Computed values

Calculations on Hf2MoO6 [P-1] (double counting: fixed, bands: pbesol, kelvin: 600) with PBEsol+DMFT at 600 K with a fixed double counting yield a minimum of the magnetic-ion character at the VBM and at the CBM (DMFT, 0 if gapless or if the gap is set by a wide band) of 74 %.

Calculations on Ag2SrGeS4 [Ama2] with derived from r²SCAN and from the RPA on the volume (on r²SCAN's orbitals) yield a RPA-induced shrinkage of 2.0 %.

Calculations on Bi2Th3N2 [I4/mmm] with HSE06 yield a calculated band-gap energy of 0.0 eV.

With r²SCAN, we obtain for Au4Mg5Ge [P4/mmm] a B_0 of 83 GPa.

With r²SCAN+rVV10, we obtain for the (01-15) surface of InSbS2 [R-3m] (remark: perhaps lowered by a distortion) a surface energy γ of 0.3 J/m2.

With r²SCAN, we obtain for CdY3N [Imma] a B_0 of 86 GPa.

Experimentally, K2TeCl6 (phase not stated) has a density of 2.645 g/cm³. With r²SCAN+rVV10, we obtain for cubic potassium hexachlorotellurate [Fm-3m] a ρ of 2.75 g cm⁻³, a signed distance to the hull of all other phases (positive above) of 15 meV atom⁻¹ and a cohesive energy of 2.87 eV atom⁻¹.

With r²SCAN+rVV10, we obtain for the (11-26) surface plane of TbLi3Te3 [R-3] a surface energy γ of 0.4 J/m2.

Calculations on the (110) surface plane of Cu7Ge [Fm-3m] with r²SCAN yield a surface energy γ of 1.6 J/m2.

Calculations on barium ditelluride [I4/mcm] with HSE06 yield a calculated smallest direct gap of 1.95 eV.

Calculations on GeAs2Te4 [R-3m] with r²SCAN+rVV10 yield a formation energy of 0.0 eV atom⁻¹.

With r²SCAN, we obtain for MoTl2Cl6 [I4/mmm] a formation energy of -1.2 eV atom⁻¹.

Calculations on NiMg6 [P-1] with r²SCAN yield a ρ of 2.47 g cm⁻³, a signed distance to the hull of all other phases (positive above) of 31 meV atom⁻¹, a cohesive energy of 2.15 eV atom⁻¹ and a DOS at the Fermi level of 0.31 per eV per atom.

In the lab, NaInO2 (R-3m) shows a band gap of 3.9 eV (rhombohedral delafossite, powder, diffuse reflectance spectroscopy). With HSE06, we obtain for sodium indate [R-3m] a calculated smallest direct gap of 3.69 eV.

With PBEsol, we obtain for Al5CoMn [P4/mmm] a ρ of 4.11 g cm⁻³, a signed distance to the hull of all other phases (positive above) of 125 meV atom⁻¹ and a DOS at the Fermi level of 0.44 per eV per atom.

With r²SCAN, we obtain for ordered In0.75Al0.25N [Cm] a net spin moment of 0.0 μB per atom.

With PET-OMat corrected by r²SCAN+U, by classical dynamics, we obtain for cobalt(II) arsenate [P21/c] a mean linear thermal expansion coefficient from 300 to 1200 K by molecular dynamics with a DFT-corrected potential of 13.1 ppm/°C.

With r²SCAN+rVV10, we obtain for MgLiH3 [R3c] a net spin moment of 0.0 μB per atom.

As measured, Ni2SiO4 (Fd-3m) has a shear modulus of 106 GPa (spinel, single crystal, 298 K). Calculations on gamma-nickel(II) orthosilicate with r²SCAN+U yield a shear modulus G of 109.9 GPa and an elastic modulus of 283 GPa.

With derived from G0W0 from HSE06, we obtain for MgCdSe2 [P-4m2] an E_g(G0W0) − E_g(HSE06) of 0.78 eV.

With r²SCAN, we obtain for PtFe2 [Fd-3m] a V/N of 13 Å³ per atom.

Calculations on Li2ThN2 [P-3m1] with r²SCAN yield a shear modulus G of 65 GPa and an elastic modulus of 165 GPa.

Calculations on Co2Sc6Ge [Immm] with the RPA on formation and cohesion (on r²SCAN's orbitals) (remark: from ferromagnetic hcp Co) yield an energy of formation from the elements within the RPA of -0.39 eV atom⁻¹.

With r²SCAN, we obtain for cubic magnesium phosphide a B_0 of 62 GPa.